First-principles data

ScN (P63mc), cell parameters taken from InN | PET-OMat-S (machine-learned potential) | softest optical mode frequency at q = 0 (negative if unstable): 172.2 1/cm
rock salt SnSb (Fm-3m) | PW91 | density of states N(E) averaged over approximately EF ± 0.2 eV: 0.493 states/eV per atom | average band velocity magnitude at EF: 12.62 10⁵ m/s
Pb2SrTeO6 (Fm-3m) | DFT-LDA (remark: doubtful: it includes the strain energy of another functional's geometry) | enthalpy of formation: -1.70 eV atom⁻¹
TiMo7 (P2/m), +3.6% shear strain between [100] and [010] | DFT (PBE) | density of states N(E) averaged over approximately EF ± 0.2 eV: 0.560 states/eV per atom | E(ε) − E(0): 7.917 meV atom⁻¹ | σ_shear: 4.373 GPa
NiTi2 (Fm-3m) | vdW-DF-C09 | enthalpy of formation: 0.09 eV atom⁻¹; vs experiment: NiTi2 (Fd-3m): formation enthalpy -20 kcal/mol (298 K)
VHfS4 (P-3m1) | PBE+D3(BJ) | unit-cell parameter a: 3.433 angstrom | cell length c: 22.26 angstrom | mass density: 5.228 g cm⁻³ | mean distance to the closest neighbouring atom: 2.449 angstrom
ordered Hf0.25Zr0.75N (Cmmm) | DFT (PBEsol) | density of states N(E) averaged over approximately EF ± 0.2 eV: 0.322 states/eV per atom
Ga2CaP2 (P63/mmc), (0001) in-plane biaxial strain of +2.4%, no out-of-plane cell relaxation | DFT (PBE) (remark: doubtful: the gap is so narrow that the bands may be crossed or inverted) | theoretical minimum vertical band gap: 0.250 eV
Mn2TiB6 (R-3m) | DFT (PBEsol) | enthalpy of formation: -0.55 eV atom⁻¹
wurtzite Si0.5Ge0.5 (P63mc) | DFT-LDA | shear modulus (VRH average): 56.05 GPa | E_VRH: 138.1 GPa | energy relative to the P3m1 phase: 3.73 meV atom⁻¹ | Poisson's ratio νH in the Hill approximation: 0.232 | estimated Vickers hardness (empirical correlation): 8.464 GPa
SnPbCl4 (R-3m), ε_biax = -2.4% in the (11-20) plane | DFT (PBE) | E(ε) − E(0): 5.223 meV atom⁻¹ | average in-plane stress (tensile positive): -1.268 GPa
ordered Ti2Ge0.5Si0.5 (P-6m2) | DFT (PBE) | V/N: 15.5 Å³ per atom
AlBN2 (Cm) | PET-OMAD-S (machine-learned potential) (remark: doubtful: it includes the strain energy of another functional's geometry) | enthalpy of formation: -1.04 eV atom⁻¹
WO3 (P4/nmm) | DFT (PBEsol) | enthalpy of formation: -2.19 eV atom⁻¹; vs experiment: WO3 (yellow, P21/c): formation enthalpy -840 kJ/mol (298 K)
GaCuCl4 (C2/m) | MACE-MPA-0+D3(BJ) (machine-learned potential) (remark: without LO-TO splitting) | highest-frequency Γ mode without LO–TO splitting: 275 1/cm
Ta3HfC4 (C2/m), ε_biax = +1% in the (100) plane | r2SCAN meta-GGA | V/N: 11.6 Å³ per atom
Sr3Hf3In2C2 (P-4m2) | WC | density of states N(E) averaged over approximately EF ± 0.2 eV: 0.349 states/eV per atom
IrLaGe3 (I4mm) | DFT-LDA | V/N: 19.1 Å³ per atom
Ni3Fe (Pmmm) | PET-OMat-S (machine-learned potential) | enthalpy of formation: -0.05 eV atom⁻¹
Fe4NiMgO8 (R3m), ε_biax = -2.4% in the (0001) plane | HSE06 hybrid DFT (remark: not the ground state) | maximum site-projected spin moment: 4.224 Bohr magnetons
zinc-blende AlAs (F-43m), +1.6% biaxial strain in the (110) plane | DFT (PBE) (remark: doubtful) | me*: 0.33 m0; vs experiment: unstrained AlAs (F-43m): electron mass 0.35 m_e (density-of-states, approximate)
GaSi11 (Cm) | PET-MAD-S 1.6 (machine-learned potential) | enthalpy of formation: 0.42 eV atom⁻¹
CsCl-type AgSc | DFT (PBEsol) | C44: 48.92 GPa | Poisson's ratio νH in the Hill approximation: 0.344 | longitudinal wave speed cL in a polycrystal: 4.545 km s⁻¹ | shear sound speed (polycrystalline): 2.218 km s⁻¹ | θD from elastic constants: 276.3 K
H2CdO2 (Cm), under uniaxial strain of -2% in the [100] direction | DFT-LDA | E(ε) − E(0): 0.493 meV atom⁻¹ | uniaxial stress (+ tensile, − compressive): -0.689 GPa
CdPbI4 (P3m1) | PET-OMAD-S+D3(BJ) (machine-learned potential) | shear modulus (VRH average): 9.01 GPa | E_VRH: 23.68 GPa | C11: 33.72 GPa | C12: 16.68 GPa | C13: 14.53 GPa | C33: 32.30 GPa
Ti4CN3 (P4/mmm), +2% uniaxial strain along [001], other dimensions held | DFT (PBE) | mean distance to the closest neighbouring atom: 2.134 angstrom | minimum first-shell coordination distance d_min of N: 2.134 angstrom | longest N bond length in the first coordination shell: 2.207 angstrom
alpha-Ti (P63/mmc), ε_biax = +1% in the (0001) plane | MEAM (force field) | V/N: 17.6 Å³ per atom; vs experiment: unstrained Ti (P63/mmc): volume 17.64 Å³/atom (diffraction)
Hg3Sb (Fm-3m) | PET-OMAD-S (machine-learned potential) | V/N: 24.0 Å³ per atom
Cr2Co2BaO8 (R-3) | r2SCAN meta-GGA | maximum site-projected spin moment: 1.880 Bohr magnetons
ordered PbS0.5Se0.5 (P4/nmm), starting structure Pmn2_1 | GW (G₀W₀@PBE) | theoretical bandgap energy: 0.60 eV; vs experiment: PbS0.5Se0.5 (alloy, Fm-3m): band gap 0.33 eV (300 K)
IrV3 (Pm-3n), cell parameters taken from Ti3Ir | DFT-LDA (remark: doubtful) | density of states N(E) averaged over approximately EF ± 0.2 eV: 0.729 states/eV per atom
ordered Cd0.125Zn0.875S (P3m1), shear strain of +1.8% between the [0001] and [1-100] directions | DFT (PBE) | low-frequency dielectric constant: 9.5